DFT results

tetragonal SrLaMg2Ru (P4/mmm, tetragonal) by DFT-r2SCAN => bulk modulus 42 GPa
Cu2SiSe3 (Cmc21) by DFT-r2SCAN => bandgap pressure coefficient αP 64.4 meV/GPa, theoretical volume deformation potential of the band gap aV -4.62 eV, theoretical V(∂Eg^dir/∂V) -4.67 eV, bulk modulus −V(∂P/∂V) 71.7 GPa
La3Zn2Ga4 (C2/m) by DFT-r2SCAN => C44 46.2 GPa, C55 5.2 GPa, C66 53.6 GPa, C15 -17.6 GPa, C25 15.5 GPa, C35 -15.7 GPa
tetragonal In5Bi3 (I4/mcm, tetragonal) by r2SCAN+rVV10 => ħω_p 4.13 eV, root mean square (RMS) electron velocity on the Fermi surface 5.89 ×10⁵ m/s, electrical resistivity times electron MFP 18.9 ×10⁻¹⁶ Ω m², ωp,min 3.79 eV, largest principal plasma frequency 4.29 eV, resistivity scaling figure of merit ρλ for the best axis 18.3 ×10⁻¹⁶ Ω m²
orthorhombic LaCo2B6 (Immm, orthorhombic) by DFT-r2SCAN => Fermi-level DOS projected onto La 5d orbitals (per eV per La atom) 0.15, Fermi-level DOS projected onto La 4f orbitals (per eV per La atom) 0.078, Fermi-level DOS projected onto Co 3d orbitals (per eV per Co atom) 0.76, Fermi-level DOS projected onto B 2p orbitals (per eV per B atom) 0.14
monoclinic germania (GeO2) (C2, monoclinic) by DFT-r2SCAN => Ge 4s orbital occupancy per atom 0.5, centre of gravity of the occupied Ge 4s states with respect to the top of the valence band -7.11 eV, Ge 4p orbital occupancy per atom 0.9, centre of gravity of the occupied Ge 4p states with respect to the top of the valence band -3.72 eV, O 2p orbital occupancy per atom 5.0, centre of gravity of the occupied O 2p states with respect to the top of the valence band -1.94 eV
CeVO4 (I41/amd) by r2SCAN+U => C11 201 GPa, C12 33.8 GPa, C13 73.8 GPa, C33 290 GPa, C44 38.2 GPa, C66 7.5 GPa
hexagonal LaZn3Sb3 (P6_3/mmc, hexagonal) by r2SCAN+rVV10 => density-of-states mass of conduction electrons 1.5 m₀, effective density of states for electrons at T = 300 K 4.6e+19 cm^-3, energy difference between the first and second conduction bands 0.00 eV, hole mass 0.37 m₀, hole DOS mass mdh 0.60 m₀, VB effective density of states at 300 K 1.2e+19 cm^-3
hexagonal BeMoN2 (P6_3mc, hexagonal) by DFT-r2SCAN => basal-plane hole effective mass 0.44 m₀, hole eff. mass (c direction) 0.68 m₀
orthorhombic TaAlGe (Fdd2, orthorhombic) by DFT-r2SCAN => real relative permittivity (n² − k²) at 633 nm 9.2, imaginary permittivity ε″ at 633 nm 22
tetragonal Sr2PdCu3Ga4 (P-4m2, tetragonal) by DFT-r2SCAN => bulk modulus 71 GPa
orthorhombic Zr3NiIr2Ga2Al (Amm2, orthorhombic) by DFT-r2SCAN => volume-specific absorption cross-section σ_abs/V of a small sphere in H₂O (400–700 nm) 12 μm²/μm³, volume-specific absorption cross-section σ_abs/V of a small sphere in H₂O (700–1350 nm) 4.2 μm²/μm³
triclinic C14H20CoCuN4O12 (P-1, triclinic) by r2SCAN+rVV10 => C24 1.6 GPa, C25 3.7 GPa, C26 8.6 GPa, C34 -5.8 GPa, C35 6.6 GPa, C36 -2.2 GPa
Cu6Au5Ge (Immm) by DFT-r2SCAN => unscreened Drude ħω_p 6.38 eV, minimum unscreened plasma energy over polarizations 5.62 eV, −ε1/ε2 at 633 nm 1.4, solar absorptivity of the opaque material 23 %, luminous transmittance of a 10 nm thick film 35 %, width of the photon-energy range with hyperbolic dispersion 0.00 eV
tetragonal Cs3AmF8 (I4/mmm, tetragonal) by DFT-r2SCAN => Cs 5p orbital occupancy per atom 5.9, centre of gravity of the occupied Cs 5p states with respect to the top of the valence band -5.16 eV, Am 6d orbital occupancy per atom 1.1, centre of gravity of the occupied Am 6d states with respect to the top of the valence band -3.06 eV, Am 5f orbital occupancy per atom 5.5, centre of gravity of the occupied Am 5f states with respect to the top of the valence band -1.72 eV
KTaBr6 (F-43m) by r2SCAN+rVV10 => electron effective mass 1.40 m₀
monoclinic Ba8Pd3Pt2 (C2/m, monoclinic) by DFT-r2SCAN => ħω_p 2.15 eV, root mean square (RMS) electron velocity on the Fermi surface 3.91 ×10⁵ m/s, electrical resistivity times electron MFP 44.3 ×10⁻¹⁶ Ω m², ωp,min 1.77 eV, largest principal plasma frequency 2.32 eV, resistivity scaling figure of merit ρλ for the best axis 38.4 ×10⁻¹⁶ Ω m²
tetragonal La6Co13Sn (I4/mcm, tetragonal) by DFT-r2SCAN => magnetic moment per atom 1.04 μB/atom
rhombohedral TaMo6 (R-3, rhombohedral) by DFT-r2SCAN => volume-specific absorption cross-section σ_abs/V of a small sphere in H₂O (400–700 nm) 9.7 μm²/μm³, volume-specific absorption cross-section σ_abs/V of a small sphere in H₂O (700–1350 nm) 3.9 μm²/μm³
monoclinic Na3Co(AsO4)(BO3) (P2_1/m, monoclinic) by r2SCAN+U => mean Bader charge on sodium atoms 0.89 e, mean Bader charge on cobalt atoms 1.55 e, mean Bader charge on boron atoms 2.39 e, mean Bader charge on arsenic atoms 2.81 e, mean Bader charge on oxygen atoms -1.35 e
cubic Fr2LiSmI6 (Fm-3m, cubic) by r2SCAN+rVV10 => density-of-states mass of conduction electrons 3.5 m₀, effective density of states for electrons at T = 300 K 1.6e+20 cm^-3, energy difference between the first and second conduction bands 0.00 eV, hole mass 1.2 m₀, hole DOS mass mdh 5.1 m₀, VB effective density of states at 300 K 2.9e+20 cm^-3
Pb4VO5(BO3) (P21/c) by DFT-r2SCAN => Bader volume averaged over Pb sites 22.8 Å3, Bader volume averaged over V sites 7.5 Å3, Bader volume averaged over B sites 1.7 Å3, Bader volume averaged over O sites 15.3 Å3
tetragonal MnPdCu2 (P4/mmm, tetragonal) by DFT-r2SCAN => interband part of Im ε(ω) at a photon energy of 0.5 eV 66, interband part of Im ε(ω) at a photon energy of 0.75 eV 30, interband part of Im ε(ω) at a photon energy of 1 eV 26, interband part of Im ε(ω) at a photon energy of 1.25 eV 32, interband part of Im ε(ω) at a photon energy of 1.5 eV 25, interband part of Im ε(ω) at a photon energy of 2 eV 22
monoclinic C12H12CoN4O4 (C2/c, monoclinic) by r2SCAN+rVV10 => m*h,b 44 m₀, hole effective mass at 4° from the a* axis 48 m₀
monoclinic GeOF2 (P2_1, monoclinic) by r2SCAN+rVV10 => Ge 4s orbital occupancy per atom 0.5, centre of gravity of the occupied Ge 4s states with respect to the top of the valence band -6.79 eV, Ge 4p orbital occupancy per atom 0.8, centre of gravity of the occupied Ge 4p states with respect to the top of the valence band -3.58 eV, O 2p orbital occupancy per atom 5.0, centre of gravity of the occupied O 2p states with respect to the top of the valence band -1.60 eV
monoclinic C13H17BrN2O (P2_1, monoclinic) by r2SCAN+rVV10 => ΔHf -0.16 eV per atom
hexagonal CeIr3Si2 (P6/mmm, hexagonal) by DFT-r2SCAN => highest spin moment in any atom-centred sphere 0.87 μ_B
Ba(OH)2·H2O (Pmc21) by r2SCAN+rVV10 => hole DOS mass mdh 4.1 m₀, VB effective density of states at 300 K 2.1e+20 cm^-3, energy spacing of the two uppermost valence bands 0.27 eV
TiOCl (Pmmn) by GW (G₀W₀@r2SCAN) => theoretical band-gap energy 1.83 eV [measured: band gap = 2.0 eV (orthorhombic FeOCl type, optical spectroscopy)]
tetragonal Sr2Pt4Al3Ge (P-4m2, tetragonal) by DFT-r2SCAN => interband part of Im ε(ω) at a photon energy of 3 eV 6.0, interband part of Im ε(ω) at a photon energy of 5 eV 4.8
Sn4OF6 (P212121) by DFT-HSE06 => theoretical band-gap energy 3.95 eV
tetragonal Sr4CaMn2O6S2 (P-4m2, tetragonal) by DFT-r2SCAN => avg. spin mag. moment per Mn (own + induced) 3.99 μ_B